[PBEsol+D3] RbLaSe2 (No. 166), using the RbLaS2 cell parameters: electron effective mass = 0.47 m_0
[DFT-PBEsol] Sr5S4Se (No. 12) (remark: doubtful): electron effective mass = 0.39 m_0
[HSE06+D3] C2Cl4N3P (No. 63) (remark: doubtful): electron effective mass = 4.68 m_0
[LAK] Ca2ScNbO6 (No. 225): electron effective mass = 0.66 m_0
[HSE06+D3] WSe2 (No. 187), biaxially strained by +3% in the (0001) plane: electron effective mass = 0.39 m_0
[r2SCAN+D3(BJ)] CH3F2NOS (P-1), at 2 GPa: electron effective mass = 1.09 m_0
[DFT-PBEsol] YScIn2N4 (No. 160), biaxially strained by +1% in the (0001) plane: electron effective mass = 0.37 m_0
[mTASK] Bi2Ge2O7 (No. 12): electron effective mass = 0.52 m_0
[DFT-HSE06] 3R-CuInO2, sheared by +2.25% between the [0001] and [11-20] axes: electron effective mass = 0.46 m_0
[DFT-PBEsol] Bi2S3 (No. 56), (001) biaxial strain, ε_∥ = +2.4%, ε_⊥ = 0 (remark: doubtful): electron effective mass = 0.31 m_0; vs experimental value: Bi2S3 (Pnma): electron mass 0.76 m_e (polycrystal, 3.4e+19 carriers per cm³, 295 K)
[DFT-r2SCAN] InB2NAsP (No. 6): electron effective mass = 0.20 m_0
[SCAN] CsBrF2 (R-3m): electron effective mass = 1.25 m_0
[DFT-PBEsol] Ca3PbSe4 (I4/mmm): electron effective mass = 0.15 m_0
[DFT-PBEsol] LiSc2BiO6 (No. 146), ordered R3 structure with 12% unlike-atom pairs: electron effective mass = 0.41 m_0
[DFT-PBEsol] keatite (SiO2) (P43212), -0.75% uniaxial strain along [001]: electron effective mass = 0.53 m_0; vs experimental value: SiO2 (amorphous): electron mass 0.5 m_e (film, tunnelling effective mass, thermally grown thin oxide, Fowler-Nordheim tunnelling)
[DFT-HSE06] C4H7BrClNS2 (Cc) (remark: doubtful): electron effective mass = 6.45 m_0